Calculated properties

Within r2SCAN meta-GGA, zincblende aluminium arsenide is found to have a ΔE_f of -0.63 eV per atom. Experiment gives it a formation enthalpy of -116.3 kJ/mol (298.15 K). palladium(II) iodate (Pd(IO3)2) (space group #61) (geometry: r2SCAN-rVV10) was studied in evGW0, where its calculated minimum direct band gap equals 3.28 eV. Within r2SCAN meta-GGA, trinickel tetrasulfide (Ni3S4) (space group #227) is found to have a total magnetic moment per atom of 0.02 Bohr magnetons per atom. samarium orthoaluminate perovskite was studied in DFT (PBE), where its C33 equals 362 GPa, its C44 equals 133 GPa and its C66 equals 141 GPa. pyrite-type manganese diselenide was studied in BLYP, where its volume per atom equals 23.2 A^3/atom. In experiments on it, the volume is 22.02 Å³/atom (diffraction). Within r2SCAN+rVV10, lutetium nickel borocarbide (LuNi2B2C) (space group #139) is found to have a lattice constant a of 3.431 Å and a c lattice constant of 10.523 Å. In experiments on it, a = 3.464, c = 10.631 Å (diffraction). η-Ti4Ni2O was studied in rVV10, where its ΔE_f equals -1.10 eV per atom. Within MS2, perovskite KCoF3 (space group Pm-3m) is found to have a Co spin magnetic moment m_s of 2.55 Bohr magnetons. When it is measured, the ordered moment is 3.3 μB (perovskite, for Co). Within HSE06 hybrid DFT, scheelite zirconium orthogermanate is found to have a K_0 of 231 GPa. Experiment gives it a bulk modulus of 238 GPa (high-pressure angle-dispersive powder X-ray diffraction). Within r2SCANh, YRh2 (space group #227) is found to have a volume per atom of 17.4 A^3/atom. As measured, it has a volume of 17.29 Å³/atom (diffraction). tetragonal spinel LiZnNbO4 (space group P4322) was studied in PBE0, where its lattice constant a equals 6.076 Å and its c lattice constant equals 8.380 Å. Measurements on LiZnNbO4 (P4322) find a = 6.082, c = 8.403 Å (spinel). Within OFR2, ytterbium monophosphide (YbP) (space group #225) is found to have a C33 of 192 GPa, a C44 of 28.5 GPa and a C66 of 28.5 GPa. When it is measured, the C44 is 62 GPa (NaCl structure, single crystal, Brillouin scattering). ScSI (space group Pmmn) was studied in BEEF-vdW, where its lattice constant a equals 3.954 Å, its lattice constant b equals 5.103 Å and its c lattice constant equals 9.601 Å. beta-silver(I) iodide was studied in SCAN, where its volume per atom equals 35.0 A^3/atom. Experimentally, it has a volume of 34.03 Å³/atom (diffraction). Within vdW-DF-cx, chromium(III) oxide chloride (CrOCl) (space group #59) is found to have a ΔE_f of -1.69 eV per atom. Measurements on it find a formation enthalpy of -139 kcal/mol. copper diphosphide (CuP2) (space group #14) was studied in r2SCAN+D3, where its volume per atom equals 15.6 A^3/atom. In experiments on CuP2 (P21/c), the volume is 16.14 Å³/atom (diffraction).